Computed values

- BaSn2O3 (C2/c, #15): r2SCAN+rVV10 bulk modulus B 47 GPa
- zirconium silicon telluride (P4/nmm, #129): the Boltzmann equation for a metal (on r2SCAN's electron-phonon coupling, with PBEsol's spin-orbit correction) (remark: relaxed again to a c axis 8% longer than its try's) electron λ_mfp (300 K, r2SCAN, any SOC correction applied) 14.7 nm, phonon-limited electrical resistivity at 300 K (r2SCAN, including any spin-orbit correction) 24.42 μΩ cm
- Nb3P (001) surface (P42/n, #86): DFT-r2SCAN work function 4.11 eV
- Zr10Ga3Bi3 (P-62m), (10-12) surface: DFT-r2SCAN work function 3.91 eV
- Sc3SiSe2 (C2/m, #12): DFT-r2SCAN theoretical density 4.32 g cm⁻³, E_hull (compound itself excluded from the hull) -3 meV per atom, E_coh 5.17 eV per atom, DOS at the Fermi level 0.33 per eV per atom
- actinium oxyfluoride (F-43m, #216): DFT-r2SCAN lattice thermal conductivity along the most conductive direction at 300 K (BTE, r2SCAN) 12.19 W/mK
- Zr2Au2In (P4/mbm, #127): DFT-r2SCAN shear modulus of elasticity 46 GPa, Young modulus 124 GPa
- AlTaO4 (Pbcn): r2SCAN+rVV10 volume per atom 9.9 Å3/atom; vs experiment: volume = 10.06 Å³/atom (diffraction)
- vanadium oxymonochloride (Pmmn, #59), temperature: 300: Boltzmann equation in the hybrid HSE06+D3 (remark: without scattering by spins) direction-averaged lattice thermal conductivity κ_lat at 300 K from the HSE06 phonon BTE 17.67 W/mK, phonon thermal conductivity κ_ph in the direction where it is lowest, from the Boltzmann equation with HSE06 at 300 K 2.46 W/mK, κ_L,max/κ_L,min at 300 K (HSE06, BTE) 10.86
- cubic cobaltosic oxide: DFT-r2SCAN heat of formation -1.36 eV per atom; vs experiment: formation enthalpy = -918.8 kJ/mol (cubic, 298 K)
- YMoN3 (Pna21, #33): r2SCAN+rVV10 energy separation to the next conduction band at the CBM 0.15 eV, smallest separation ΔE_min to the next band for near-edge hole states 0.00 eV, minimum eigenvalue of the hole effective-mass tensor 1.87 m_e, m_h* along the heaviest direction 2.66 m_e, splitting between the spin-up and spin-down valence band maxima 0.00 eV, splitting between the top two valence bands at the VBM 0.22 eV
- L21 ErAu2In: DFT-r2SCAN ratio of the second-largest to the largest principal plasma energy 1, solar-weighted absorptance of a planar surface 26 %, visible light transmittance of a film 10 nm thick 36 %, localized surface plasmon resonance quality factor −ε_1/ε_2 at 350 nm 0.00, power reflection coefficient at 350 nm 32 %, reflectivity difference ΔR between polarisations at λ = 350 nm 0 points
- rocksalt zirconium(III) nitride: DFT-r2SCAN heat of formation -1.94 eV per atom; vs experiment: formation enthalpy = -365.5 kJ/mol, or -1.894 eV/atom (298 K)
- Mg3ZnO4 (Pmn21, #31): DFT-HSE06 calculated E_g (direct) 4.52 eV
- CsTlMnCl4 (112) surface (P4/nmm, #129): r2SCAN+U+rVV10 surface energy 0.30 J m⁻²
- B2 YRh: DFT-r2SCAN bulk modulus B 117 GPa